First-principles data

LAK run on BiInKCs (R3m, #160), at p = 2 GPa finished: hole effective mass (harmonic mean over directions) = 0.576 m₀
DFT-PBEsol run on Sn (P6/mmm, #191) finished: DOS near EF (about ±0.2 eV) = 0.475 states/eV per atom, mean Fermi speed = 14.54 10⁵ m/s
DFT-PBEsol run on cubic spinel Ge2SiN4 finished: volume per atom = 9.4 Å^3/atom
hybrid DFT (HSE06) run on Cd3PbS3Se (R3m, #160) finished: theoretical min. direct gap = 1.842 eV
TM run on InRuO3 (Pnma) finished: DOS near EF (about ±0.4 eV) = 0.465 states/eV per atom, spin polarization near EF = -47.69 %, highest spin magnetic moment among all atomic sites = 0.786 μB
LDA+SOC run on Ag3CoSc4 (P4/mmm, #123), under uniaxial strain of +2.4% in the [001] direction finished: magnetic moment = 0.00 μB per atom
rMS-RPBEl run on FeLu2O4 (I4/mmm, #139) finished: magnetic moment = 0.35 μB per atom
r2SCAN+rVV10 run on rhombohedral BN, at p = 6 GPa finished: theoretical min. direct gap = 5.389 eV [experiment: BN (hexagonal (layered), P63/mmc): smallest direct gap = 6.42 eV (film, 300 K, photocurrent excitation spectroscopy)]
r2SCAN-L run on Cu3Ag2Ru (P3m1, #156), +2.4% biaxial strain in (0001), no Poisson relaxation finished: theoretical band gap Eg = 0.00 eV
DFT (r2SCAN) run on Ga2CuCoSr (P4/mmm, #123) finished: volume per atom = 19.4 Å^3/atom
DD-RSH-CAM run on BaH4O2Br2 (C2/m, #12), in the unit cell of SrH4O2Br2 finished: theoretical min. direct gap = 8.425 eV
DFT (r2SCAN) run on FeCsI3 (P6_3/mmc, #194), FM state (remark: doubtful: the run may have ended in a false, metastable or unconverged electronic or spin state) finished: formation energy = -1.07 eV atom⁻¹
DD-r2SCANH run on NbAlF8 (Amm2, #38) finished: theoretical min. direct gap = 9.940 eV
BEEF-vdW run on PtLaMg (C2/m, #12), at p = 2 GPa finished: volume per atom = 24.5 Å^3/atom
hybrid DFT (HSE06) run on La2AgAuO4 (P-1), +1% uniaxial strain along [010] finished: theoretical band gap Eg = 3.02 eV
DFT (r2SCAN) run on ordered InAs0.25Sb0.75 (I-42m, #121) finished: G_VRH = 23.66 GPa, E_Hill = 60.66 GPa, second-order elastic constant C11 = 67.60 GPa, second-order elastic constant C12 = 35.85 GPa, second-order elastic constant C13 = 35.90 GPa, second-order elastic constant C33 = 67.16 GPa